1. KAu8Ga14 in P-3m1: DFT (r2SCAN) V/N 20.4 A^3/atom
2. hexagonal Sc$_{4}$SiB$_{4}$S in P-6m2, No. 187, (11-28) face: DFT (r2SCAN) surface energy 1.63 J/m²
3. Cs3AsS3 in P213, temperature: 300: Boltzmann equation in r2SCAN+rVV10 mean fractional phonon linewidth ⟨Γ/ω⟩ at T = 300 K from vdW-corrected r²SCAN 14.8 %
4. hexagonal Bi$_{2}$Te$_{3}$ in P6$_{3}$/mmc, No. 194: vdW-DF-cx density 7.82 g/cm^3, E$_{compound}$ − E$_{competing}$ phases 10 meV atom⁻¹, electronic DOS g(E$_{F}$) 0.00 per eV per atom [experiment: Bi2Te3 (tetradymite structure, R-3m): density 7.86 g/cm³ (from X-ray cell)]
5. tetragonal In$_{4}$SeS$_{4}$ in I4/m, No. 87: DFT (PBEsol) magnetic moment 0.00 μB/atom
6. tetragonal BiSn$_{2}$In$_{4}$ in I4/mmm, No. 139: DFT (r2SCAN) root-mean-square band velocity at E$_{F}$ 11.10 10⁵ m/s, plasma frequency along the a axis 7.97 eV, ħω_p,b 7.97 eV, plasma energy along the c direction 6.29 eV
7. rhombohedral Sn$_{2}$Ag$_{2}$Te$_{3}$ in R-3m, No. 166, carriers: holes, per-atom: 0.1: DFT (r2SCAN) superconducting critical temperature T$_{c}$ at a hole concentration of 0.1 per atom in r2SCAN 2.2 K, anisotropic T$_{c}$ at a doping of 0.1 holes per atom (r2SCAN) 2.4 K, r2SCAN electron-phonon coupling constant λ at a doping of 0.1 holes per atom 0.63, Allen–Dynes log-average phonon frequency (0.1 holes/atom, r2SCAN) 8.1 meV
8. rhombohedral NbAgO$_{3}$ in R3c, No. 161: hybrid DFT (HSE06) V/N 12.3 A^3/atom [experiment: NbAgO3 (Pbcm): volume 12.15 Å³/atom (292 K, diffraction)]
9. rhombohedral Mo$_{4}$Ti$_{3}$C$_{7}$ in R-3m, No. 166: DFT (r2SCAN) E$_{form}$ -0.54 eV per atom
10. NiAs-type IrSn in P63/mmc: DFT (r2SCAN) bulk modulus B$_{0}$ 173 GPa
11. rhombohedral Tm$_{4}$Ba$_{3}$O$_{9}$ in R32, No. 155: hybrid DFT (HSE06) (remark: 4f moments left out) magnetic moment 0.00 μB/atom
12. tetragonal Sm$_{2}$SrSe$_{4}$ in I-42d, No. 122: HSEsol (remark: 4f moments left out) magnetic moment 0.00 μB/atom